Formula, Space group, System, Functional, Remark, Result, experiment
AlZnCu4, "C2/m, #12", "(010) facet, film thickness 5.2 Å", r²SCAN, -, mean distance to the nearest neighbour 2.515 Å; distance between the film's outermost nuclei 3.422 Å; shortest distance between two atoms 2.502 Å, -
WV2O6, P42/mnm, -, MACE-MPA-0 (machine-learned potential), -, volume 11.3 Å³/atom, volume = 10.55 Å³/atom (diffraction)
Co2Si, Pnma, -, SOGGA, -, density of states within about 0.4 eV of the Fermi level 1.017 states/eV per atom; spin polarisation near the Fermi level -7.30 %; largest spin moment on one atom 0.390 μB, -
Ni2Pt7, -, "(11-20) slab, parent-cubic {211} orientation, thickness of about 7 Å, with replacement of the outermost platinum by gold", r²SCAN, -, net moment 0.39 μB/atom, -
BeAg2SnS4, I-4, -, PBEsol, -, volume 20.6 Å³/atom, -
InPd2Th2, "P4/mbm, #127", "(100) facet, film thickness 7.8 Å", HSE06, -, density of states within about 0.2 eV of the Fermi level 0.559 states/eV per atom, -
Nb3Si2, P4/mbm, "Li substituting for Si, 12.5% Li", mBEEF, -, density of states within about 0.4 eV of the Fermi level 0.455 states/eV per atom, -
WYB4, "Pbam, #55", "(010) facet, film thickness 5.8 Å", HSE06, "doubtful: the k-mesh, or the interpolation on it, may be too coarse", work function 4.29 eV, -
BiYLaTe, "R3m, #160", "(11-20) facet, film thickness 4.5 Å", HSE06, doubtful: it includes the strain energy of another functional's geometry, surface energy 0.74 J/m2, -
MgZr3, P4/mmm, "Hf substituting for Zr (next to 12 Zr), 1 in 27", r²SCAN, -, density of states within about 0.4 eV of the Fermi level 0.915 states/eV per atom, -
V2Ta2C3, "C2/m, #12", "(001) facet, film thickness 5.0 Å", r²SCAN, -, surface energy 2.42 J/m2, -
Ba2HfSe4, I4/mmm, "(100) surface, 12.8 Å film", HSE06, -, computed band gap 1.41 eV, -
MgPtNiAl, F-43m, "(110) surface, 4.3 Å film", PBEsol, -, computed band gap 0.00 eV, -
SnCu3, "P6_3/mmc, #194", "palladium incorporated on the tin sublattice, site fraction 1/6", HSE06, -, density of states within about 0.4 eV of the Fermi level 0.227 states/eV per atom, -
PbYb, "P4/mmm, #123", "(101) facet, film thickness 13.8 Å", PBEsol, -, surface energy 0.67 J/m2, -
Sn3Cu4AgNi4, "Cm, #8", "bismuth incorporated on the tin sublattice (next to 2 Ag, 6 Cu and 4 Ni), site fraction 1/9", r²SCAN, -, substitution energy 1.11 eV, -
silver aluminate, -, "(100) slab, approximately 11 Å thick, with Au on the outermost Ag sites", HSE06, -, computed smallest direct gap 3.267 eV, -
calcium chloride, "P4_2/mnm, #136", "(101) facet, film thickness 6.9 Å", HSE06, -, surface energy 0.28 J/m2, -
SrBaH2Br4, "Pm, #6", -, PET-OMAD-S+D3(BJ) (machine-learned potential), -, bulk modulus 24 GPa, -
Al2Ir, "Cmcm, #63", "(001) facet, film thickness 23.1 Å", r²SCAN, -, density of states within about 0.2 eV of the Fermi level 0.241 states/eV per atom, -
In7GaSe4S4, P1, "Br substituting for Se (site 1 of 4), 1 in 8", LDA, "doubtful: the moment doesn't fit the electron count, so bands are partly filled on this k-mesh", computed widest gap near the Fermi level 0.370 eV; computed gap between filled and empty levels 0.000 eV, -
WAl3, Fmmm, -, HSE06, -, computed band gap 0.00 eV, -
MoTiZr2C4, "R3m, #160", "germanium incorporated on the carbon sublattice (next to 3 Mo and 3 Zr), site fraction 1/16", r²SCAN, -, lattice constant a 3.262 Å; lattice constant c 31.41 Å; change in volume per atom 4.202 %, -
NbTa2Ti3GeSi2, "Amm2, #38", -, PBEsol, -, longitudinal speed of sound in a polycrystal 5.974 km/s; transverse speed of sound in a polycrystal 3.266 km/s; elastic Debye temperature 433.6 K, -
PbTa2K3O9, "P-3m1, #164", "neutral missing potassium atom (site 1 of 2), 30-atom supercell", AM05, -, density of states within about 0.4 eV of the Fermi level 0.543 states/eV per atom, -
In2Se, C2/m, -, PBEsol, -, energy of formation -0.28 eV/atom, -
AlIn3P2As2, "P3m1, #156", "neutral missing arsenic atom (next to 4 In), 32-atom supercell", SCAN+rVV10, "doubtful: the moment doesn't fit the electron count, so bands are partly filled on this k-mesh", net spin moment of the cell 0.725 μB; largest spin moment on one atom 0.075 μB, -
InNbTa, "I4mm, #107", -, r²SCAN+SOC, -, density of states within about 0.4 eV of the Fermi level 0.747 states/eV per atom, -
Pt3TiS3Te4Se, "Cm, #8", -, HSE06+D3(BJ), -, computed band gap 0.00 eV, -
HgNO3I, "Pnma, #62", "two-dimensional (2D) nanosheet, 2 layers thick", LDA, -, computed smallest direct gap 2.121 eV, -
InSc4Y3N8, "P-4m2, #115", "oxygen incorporated on the nitrogen sublattice (site 2 of 4), site fraction 1/16", HSE06, -, computed widest gap near the Fermi level 1.261 eV; computed gap between filled and empty levels 0.000 eV, -
CaGa2SiN4, I-42m, "(100) surface, 7.4 Å film", HSE06, -, surface energy 2.44 J/m2, -